Computed values

| Crystal | Symmetry | Case | measured | Method | Remark | Result |
|---|---|---|---|---|---|---|
| ZrNbSi2As2 | P4mm | - | - | PET-OMat-S (machine-learned potential) | - | atomic volume 17.3 A^3/atom |
| Bi₃SbNb₄O₁₆ | P1 | - | - | r2SCAN meta-GGA | - | highest Γ-point phonon frequency of the simulation cell 892.7 1/cm; ΔE_mix vs. P1̄ BiNbO₄ and P1̄ SbNbO₄ -1.726 meV/atom |
| Mo3Ir | Pm-3n | +2% uniaxial strain along [111] | unstrained Mo3Ir (Pm-3n): band gap 0 eV (a metal, no gap) | TPSS | - | calculated band gap 0.00 eV |
| ScPdCuGe₂ | I4̄m2 | biaxially strained by -2.4% in the (001) plane | - | r2SCAN meta-GGA | without LO-TO splitting | highest Γ-point phonon frequency 304 1/cm |